Calculated properties

At the PET-MAD-S 1.6 (machine-learned potential) level, Sc₂S₂Se (space group Immm) shows an energy of formation of -2.1 eV/atom. At the PBEsol level, AuRb₂I (space group Fm-3m) shows a lowest optical phonon at the zone centre (negative if imaginary) of 40.37 cm⁻¹, a mean electronic relative permittivity of 4.197, a long-wavelength refractive index (mean over directions) of 2.049 and a birefringence (extraordinary less ordinary index) of 0.000. According to HSE06, Zn₂K₂AsSb (space group P-6m2) has a calculated smallest direct gap of 0.371 eV. At the PBEsol level, V4CrFe (space group P4/mmm) (+1% biaxial strain in the (001) plane) shows a lowest optical phonon at the zone centre (negative if imaginary) of 111.6 cm⁻¹. According to PBEsol, Sr2CaFe3Si6 (space group C2/m) has a bulk modulus of 95 GPa. At the AM05 level, Zr3VN4 (space group Pmm2) (on the lattice of Zr3TiN4) shows a density of states within about 0.2 eV of the Fermi level of 0.505 states/eV per atom. At the PET-OMat-S (machine-learned potential) level, Ba₂Te₂SeS (space group P1) (-2.4% equibiaxial strain in (001)) shows a volume of 37 Å³/atom. According to vdW-DF-C09, IrTl₄O₄ (space group C2/m) (remark: doubtful: it includes the strain energy of another functional's geometry) has an energy of formation of -0.7 eV/atom. At the MS2 level, AlInBP₃ (space group P3m1) shows a hole mass (harmonic mean over directions) of 0.308 m_e. According to HISS+SOC, BiCd₂NaKAs (space group Imm2) (remark: doubtful: the gap is so narrow that the bands may be crossed or inverted) has a calculated band gap of 0.0 eV. According to PET-OMat-S+D3(BJ) (machine-learned potential), Rb₃CsBr₈ (space group Cm) has a volume of 42 Å³/atom. According to HSE06, IrOsSrSe₆ (space group P312) (remark: without LO-TO splitting) has a top optical phonon of 239 cm-1. According to PBEsol, Rb2AgTlI4 (space group P2/m) (on the lattice of Rb2KTlI4) (remark: without LO-TO splitting) has a top optical phonon of 133 cm-1. According to r2SCAN, rock-salt SrO (space group Fm-3m) (-1.2% biaxial strain in the (110) plane) has a volume of 17 Å³/atom. As measured, unstrained SrO (Fm-3m) has a volume of 17.19 Å³/atom (298 K, diffraction). According to PBEsol, rock-salt GaTe (space group Fm-3m) (+2.25% shear strain between [001] and [110]) has a lowest optical phonon at the zone centre (negative if imaginary) of 86.39 cm⁻¹. At the r2SCAN+rVV10 level, full-Heusler Co₂MnGe (-3% equibiaxial strain in (001)) shows a net moment of 1.3 μB/atom. Experimentally, unstrained Co2MnGe (Fm-3m) has a saturation moment per atom of 1.245 μB (5 K, SQUID magnetometry). At the PBEsol level, Al₂In₃As₂Sb₃ (space group Imm2) shows an energy of formation of -0.1 eV/atom. According to PBEsol, Al₂Zn₆Mg₃Li (space group R3m) has a bulk modulus of 67 GPa. According to PBEsol, MnLaAsO₆ (space group P312) (at the lattice parameters of LaMnSbO₆) has a largest spin moment on one atom of 2.550 μB. According to r2SCAN, LuScZnIn (space group I4/mmm) (+3% biaxial strain in the (110) plane) has a volume of 22 Å³/atom. At the PBEsol level, K₃CsH₄ (space group I4/mmm) (pressure: 3 GPa) (remark: without LO-TO splitting) shows a top optical phonon of 840 cm-1. According to MS0, CdAg₂GeTeSe₃ (space group Cm) has a volume of 28 Å³/atom. At the PBEsol level, Zn₂SrBaO₄ (space group Pmn2₁) (remark: doubtful) shows a hole mass (harmonic mean over directions) of 1.235 m_e. According to WC, AuKC₂ (space group P4₂/mmc) (+2.4% equibiaxial strain in (001)) has a volume of 25 Å³/atom.